Calculated properties

With r²SCAN, we obtain for TiWMn (I4mm) (+1% biaxial strain in the (110) plane) a lattice constant a of 3.000 Å, a lattice constant c of 9.503 Å, a density of 11.13 g/cm³, a mean distance to the nearest neighbour of 2.564 Å, a shortest distance from Ti to its first shell of neighbours of 2.601 Å and a longest distance from Ti to its first shell of neighbours of 3.218 Å. With MACE-MPA-0+D3(BJ) (machine-learned potential), we obtain for InSbS (C2/m) a shear modulus (Hill average) of 10.48 GPa, a Young's modulus (Hill average) of 27.20 GPa and a Poisson's ratio (Hill average) of 0.297. Calculations on HfBaAs2O8 (P-3m1) with optPBE-vdW yield a hole mass (harmonic mean over directions) of 2.072 m_e. With MGGAC, we obtain for wurtzite ZnSe (-0.75% uniaxial deformation along [1-100]) a hole mass (harmonic mean over directions) of 0.443 m_e. When unstrained ZnSe (F-43m) is measured, the hole mass is 0.6 m_e (density-of-states). Calculations on C7H3ClN2O2 (P-1) (+1.5% biaxial strain parallel to (001)) with r²SCAN+D3(BJ) yield a hole mass (harmonic mean over directions) of 3.615 m_e, an energy relative to the unstrained cell of 0.287 meV/atom and a mean in-plane stress, positive in tension of 0.234 GPa. With OFR2, we obtain for Rh7Sn (Fm-3m) a density of states within about 0.2 eV of the Fermi level of 1.013 states/eV per atom. With r²SCAN0, we obtain for Pb3MgSe2Te2 (Cmm2) a calculated band gap of 1.7 eV. With r²SCAN, we obtain for IrGe4 (P3121) (+1% uniaxial deformation along [11-20]) a lattice constant c of 7.787 Å, a density of 9.116 g/cm³, a mean distance to the nearest neighbour of 2.552 Å, a shortest distance from Ge to its first shell of neighbours of 2.531 Å, a longest distance from Ge to its first shell of neighbours of 3.141 Å and a mean transverse strain of -0.281 %. Experiment gives unstrained IrGe4 (P3121) a = 6.209, c = 7.779 Å (single crystal, 300 K, X-ray diffraction). Calculations on CaSe2 (C2/c) with PET-OMAD-S (machine-learned potential) yield a formation energy of -1.3 eV/atom. With r²SCAN, we obtain for FeCo5Ge2 (I4/mmm) a magnetic moment of 1.4 μB/atom. With HISS, we obtain for In2Pd2AgNi (P3m1) (+2% biaxial strain parallel to (11-20)) a volume of 16 Å³/atom. Calculations on ReWNb2S8 (Pmm2) (ordered, space group Pmm2, 0% unlike pairs) with SG4 yield a density of states within about 0.4 eV of the Fermi level of 0.468 states/eV per atom.